Simulation summary

rhombohedral Ni3TeO6 (nickel orthotellurate) in R3 by PBE => spin magnetic moment of Ni 1.50 μB; vs observed: ordered moment 1.93 μB (for Ni, 1.5 K, neutron powder diffraction)
TbInO3 in P63cm by PBE0 (remark: 4f levels left out) => computed band gap 4.27 eV
BaAg2SnS4 in I222, on the r2SCAN structure by DD-RSH-CAM with spin-orbit coupling => computed minimum direct energy gap 2.57 eV
orthorhombic Rb3Ti3O(PO4)3(P2O7) in Pca21 by optB88-vdW => V/N 14.0 Å3/atom
cubic BTO in Pm-3m by HSE06+D3 => incompressibility 198 GPa; vs observed: bulk modulus 200 GPa (cubic perovskite)
monoclinic BiVO2(SeO3)2 in P21/c by rev-vdW-DF2 => V/N 13.8 Å3/atom; vs observed: volume 13.71 Å³/atom (293 K, diffraction)
beta-gallium(III) oxide by revPBE => V/N 11.2 Å3/atom; vs observed: volume 10.44 Å³/atom (273 K, diffraction)
cubic KF (potassium fluoride) in Fm-3m, on the r2SCAN structure by HSE06 => computed band gap 8.26 eV; vs observed: band gap 11.0 eV (rock-salt, approximate)
δ3-molybdenum mononitride by LDA => C33 836 GPa, C44 304 GPa, C66 194 GPa
Td-tungsten ditelluride by revPBE+D3 => spin magnetic moment of W 0.00 μB
orthorhombic Al2SiO4(OH)2 in Pnma by r2SCAN+D4 => V/N 8.0 Å3/atom
rhombohedral CsYTe3O8 in R-3, on the r2SCAN structure by HSE06 => computed minimum direct energy gap 4.73 eV
zircon (ZrSiO4) by MS2 => G (polycrystalline average) 103 GPa, isotropic modulus of elasticity E 268 GPa, polycrystalline Poisson's ratio ν 0.299, C11 406 GPa, C12 64.5 GPa, C13 154 GPa; vs observed: shear modulus 109 GPa (zircon, single crystal, 298 K, isotropic average, nonmetamict), Young's modulus 226 GPa (zircon, ceramic, 293 K, sintered thin rods), Poisson's ratio 0.25 (zircon, 298 K), C11 423.7 GPa (zircon, single crystal), C12 70.3 GPa (zircon, single crystal, nonmetamict), C13 149 GPa (zircon, single crystal, 298 K, nonmetamict)
zinc-blende InP in F-43m by B3LYP => high-frequency relative permittivity 9.83; vs observed: electronic permittivity 9.56
calcium metagermanate perovskite in Pnma by r2SCAN0 => unit-cell parameter a 5.238 Å, b-axis lattice constant 7.392 Å, lattice constant c 5.224 Å; vs observed: a = 5.269, b = 7.445, c = 5.261 Å (diffraction, on the paper's own axes)
pyrite-type nickel disulfide, on the r2SCAN structure by LC-ωPBE => computed minimum direct energy gap 7.24 eV
orthorhombic Na2ZnSn2S6 in Fdd2 by LAK => formation energy per atom -0.87 eV atom⁻¹
tetragonal Mn3Ta2O8 in I41/a by PBEsol => unit-cell parameter a 11.171 Å, lattice constant c 9.745 Å; vs observed: a = 11.213, c = 9.772 Å (tetragonal anion-deficient fluorite-related, single crystal, 100 K, single-crystal XRD)
Eu3Fe5O12 garnet by r2SCAN+U => magnetic moment per atom 0.65 μ_B/atom; vs observed: saturation moment per atom 0.139 μB (garnet, 0 K)
triclinic NbBr5 (niobium pentabromide) in P-1, on the r2SCAN+rVV10 structure by G0W0@HSE06 => computed minimum direct energy gap 3.32 eV
cementite (iron carbide) in Pnma by LDA => V/N 8.4 Å3/atom; vs observed: volume 9.70 Å³/atom (300 K, diffraction)
quartz-type gallium arsenate by rVV10 => unit-cell parameter a 4.992 Å, lattice constant c 11.575 Å; vs observed: a = 4.993, c = 11.366 Å (293 K, diffraction)
monoclinic sodium aluminum fluoride by PET-OMat (a learned potential that was trained on PBE), at its own relaxed structure and not DFT's => formation energy per atom -3.13 eV atom⁻¹; vs observed: formation enthalpy -3309.5 kJ/mol (cryolite, 298 K)
AuBe5-type ZrNi5 by revTPSS => V/N 12.0 Å3/atom
orthorhombic LuNiSi3 in Cmmm by rVV10 => unit-cell parameter a 3.927 Å, b-axis lattice constant 20.940 Å, lattice constant c 3.921 Å
aragonite calcium carbonate in Pnma, on the r2SCAN+D4 structure by r2SCAN => high-frequency relative permittivity 2.77; vs observed: CaCO3 (R-3c): electronic permittivity 2.17 (along c, infrared reflectance)
CaIrO3 in Cmcm by optB86b-vdW => V/N 11.3 Å3/atom; vs observed: volume 11.34 Å³/atom (298 K, diffraction)
tetragonal KAg2PS4 in I-42m by PBEsol => unit-cell parameter a 6.499 Å, lattice constant c 8.299 Å; vs observed: a = 6.647, c = 8.169 Å (diffraction)
rock-salt praseodymium arsenide by HSE06 => V/N 28.1 Å3/atom; vs observed: volume 26.96 Å³/atom (diffraction)
MnPt in P4/mmm by PBEsol (remark: in its own antiferromagnetic order) => magnetic moment per atom 0.00 μ_B/atom
rhombohedral K2Mg(CO3)2 (potassium magnesium carbonate) in R-3m by r2SCAN+rVV10 => V/N 11.7 Å3/atom
monoclinic Na7Co2O6 in C2/c by optB86b-vdW => V/N 14.2 Å3/atom; vs observed: volume 14.47 Å³/atom (diffraction)